compound  symmetry  system  theory  remark  volume [Å³/atom]  observed
Sr2Cu3O5  Cmmm  (010)-plane biaxial strain: +1%  HSE  -  13  -
Sr2PtAuGa12  I4/mmm  -  GGA-PBEsol  -  19  -
stibnite Sb2S3  -  +0.75% uniaxial strain parallel to [001]  r²SCAN+D3(BJ)  -  25  unstrained Sb2S3 (Pnma): volume 24.37 Å³/atom (diffraction)
LuIn3  Pm-3m  -  LDA  -  22  volume 23.59 Å³/atom (diffraction)
Mg4SnTe4Se  Cm  -  GGA-PBEsol  -  33  -
UCoP2  P4/nmm  +3% uniaxial strain parallel to [001]  LDA  doubtful  15  -
Ni3AuC  Pm-3m  -  SOGGA  -  11  -
SnTi3C2Se2  P3m1  at 6 GPa  r²SCAN  -  15  -
ZrTeBrI  R3m  -  r²SCAN+rVV10+SOC  -  33  -
SrCaNi2O4  I4/mmm  -  r²SCAN  -  12  -
Sr4Sn3O10  I4/mmm  -  HSE  -  14  -
HfTa2NbC3  R3m  -  GGA-PBEsol  -  13  -
KBaMo6S6  P-6  -  r²SCAN+SOC  -  21  -
Fe5PtNi6  Cmmm  -  EAM (force field)  -  11  -
PbIn2Se2Te2  I-4m2  -  GGA-PBEsol  -  30  -
Ga2Al4N3As3  Cm  +1% uniaxial strain parallel to [010]  PET-OMat-S (machine-learned potential)  -  16  -
As8O8Te3S  P4/mmm  -  GGA-PBEsol  -  15  -
ordered Sn0.5Si0.5C3  Amm2  -  r²SCAN+rVV10  -  16  -
Mg4Sn3S7  Imm2  under an applied pressure of 1.5 GPa  PET-OMat-S+D3(BJ) (machine-learned potential)  -  20  -
Ti2CoCu  I4/mmm  -  GGA-PBEsol  -  13  -
PbSnHgSe3  Imm2  -  GGA-PBEsol  -  26  -
MgZrIrAl  F-43m  -  HSE  -  16  -
BaNiCu2  R3m  (0001)-plane biaxial strain: +2%  r²SCAN  -  21  -
Ti6In6P2N  C2/m  -  r²SCAN  -  19  -
RhIn2  Pnma  -  GGA-PBEsol  doubtful: it relaxed to a cell whose proportions differ from the given one's by over 8%  19  -
Fe3Ga2Si4  Cmcm  -  HSE  -  12  -
Ca2WInO6  Fm-3m  at 4 GPa  r²SCAN  -  13  -
In2ScAlO6  C2/m  -  WC  -  11  -
ordered ScP0.5As0.5  P6_3/mmc  -  TM  -  20  -
C8H8N18O8  P-1  (001)-plane biaxial strain: +2%  r²SCAN+D3(BJ)  -  10  unstrained C8H8N18O8 (P-1): volume 10.31 Å³/atom (85 K, diffraction)
RhCu2Al4  Cmmm  (001)-plane biaxial strain: -2%  r²SCAN  -  14  -
ScTiCu4Ga2  P4/mmm  -  LDA  -  14  -